* TiSn₃S₆Se₂ (space group R3̄m, no. 166): HSE06 calculated band-gap energy 1.03 eV
* TaVMn₂ (space group Cmmm, no. 65): SG4 calculated band-gap energy 0.00 eV
* Mg₂ScSn (space group P4/mmm, no. 123), +2.4% biaxial strain in the (001) plane, other dimensions held: HSE06 calculated band-gap energy 0.00 eV
* Ti₃WPt₂ (space group P4/mmm, no. 123): vdW-DF-cx calculated band-gap energy 0.00 eV
* ordered Ga₀.₄Al₀.₆N (space group I4/mmm, no. 139), at 2 GPa: PBE0 calculated band-gap energy 4.18 eV [experiment: Ga0.4Al0.6N (alloy, P63mc): band gap 5.0 eV (film, 10 K, band-edge photoluminescence peak)]
* BaMgAg₂Si (space group I4̄m2, no. 119), on the lattice of BaMgAg2Al: HISS calculated band-gap energy 0.00 eV
* MgZnO2 (space group P-6m2): LDA calculated band-gap energy 1.22 eV [experiment: Mg0.5Zn0.5O (alloy): band gap 4.5 eV (film)]
* ScHfRuCo (space group F4̄3m, no. 216): r²SCAN calculated band-gap energy 0.00 eV
* K₂PtSe₂ (space group Cmc2₁, no. 36), on the lattice of K2PtS2: PBE0-1/3+SOC calculated band-gap energy 3.57 eV
* GaAl₂AsBi₂ (space group P3m1, no. 156), on the lattice of GaAl2AsSb2: mTASK calculated band-gap energy 0.00 eV
* BaMgAu₂Si₂ (space group P3̄m1, no. 164): HSE06 calculated band-gap energy 0.00 eV
* Sr₂Zn₂GeSn (space group P6̄m2, no. 187), on the lattice of Ba2Zn2GeSn: WC calculated band-gap energy 0.00 eV
* MgPd5As (space group P4/mmm): PBEsol calculated band-gap energy 0.00 eV
* Al4TiGeO10 (space group Amm2), on the lattice of Al4HfTiO10: r2SCAN+D3(BJ)-ATM calculated band-gap energy 3.67 eV
* CaMgIn4O8 (space group Pm): r²SCAN calculated band-gap energy 2.22 eV
* Pb₃HgS₂Se₂ (space group R3m, no. 160): TASK calculated band-gap energy 1.24 eV
* AlVO4 (space group F-43m): LC-ωPBE calculated band-gap energy 10.62 eV
* IrZnCuGa (space group F4̄3m, no. 216): MS0 calculated band-gap energy 0.00 eV
* Pt₄Cu (space group I4/m, no. 87): r²SCAN calculated band-gap energy 0.00 eV
* ordered In₀.₅Al₀.₅N (space group R3m, no. 160), +1.5% biaxial strain in the (10-10) plane: GW (G₀W₀@PBE) calculated band-gap energy 1.50 eV [experiment: In0.5Al0.5N (alloy, wurtzite, P63mc): optical gap 2.56 eV (film, sputtered on sapphire, degenerate n-type 10^20-10^21 cm-3, Burstein-Moss shifted)]
* Ag2ZnCl4 (space group I-4): HISS+SOC calculated band-gap energy 4.51 eV
* InGaO₃ (space group R3c, no. 161), +1.5% biaxial strain in the (0001) plane: r²SCAN calculated band-gap energy 2.24 eV [experiment: unstrained InGaO3 (β-Ga2O3 type, C2/m): band gap 3.3 eV (approximate)]
* GaAlNAs (space group P222₁, no. 17), +2% biaxial strain in the (010) plane, other dimensions held: N12-SX calculated band-gap energy 0.00 eV
* CeIrCoO₆ (space group P312, no. 149): HSE06 (remark: doubtful) calculated band-gap energy 0.87 eV
* In2Al3P2Sb3 (space group R3m): r²SCAN calculated band-gap energy 0.00 eV
* Mg₂SnS₃O (space group Cm, no. 8), +5.4% shear strain between [001] and [010]: AM05 calculated band-gap energy 0.44 eV
* HfZnBi (space group I4/mmm), on the lattice of TiZnBi: HISS+SOC calculated band-gap energy 0.00 eV
* Sb₂S₂Te (space group R3̄m, no. 166), +0.75% biaxial strain in the (0001) plane: HSE06+D3(BJ) calculated band-gap energy 1.12 eV
* SrZnAsH (space group P3m1, no. 156): QSGW calculated band-gap energy 2.47 eV
* ordered Sc₀.₅Al₀.₅N (space group P4/mmm, no. 123), +2.4% biaxial strain in the (001) plane: HSE06 calculated band-gap energy 1.87 eV
* Ga₃Al₂P₃Sb₂ (space group R3m, no. 160), on the lattice of Ga3Al2P3As2: r²SCAN calculated band-gap energy 0.32 eV
* SiGe (space group P3m1), +3% biaxial strain in the (0001) plane: M05-2X calculated band-gap energy 2.32 eV [experiment: Si0.5Ge0.5 (alloy, amorphous): optical gap 1.43 eV (film, hydrogenated a-Si,Ge:H, about 50 at.% Ge, magnetron sputtered, Tauc plot)]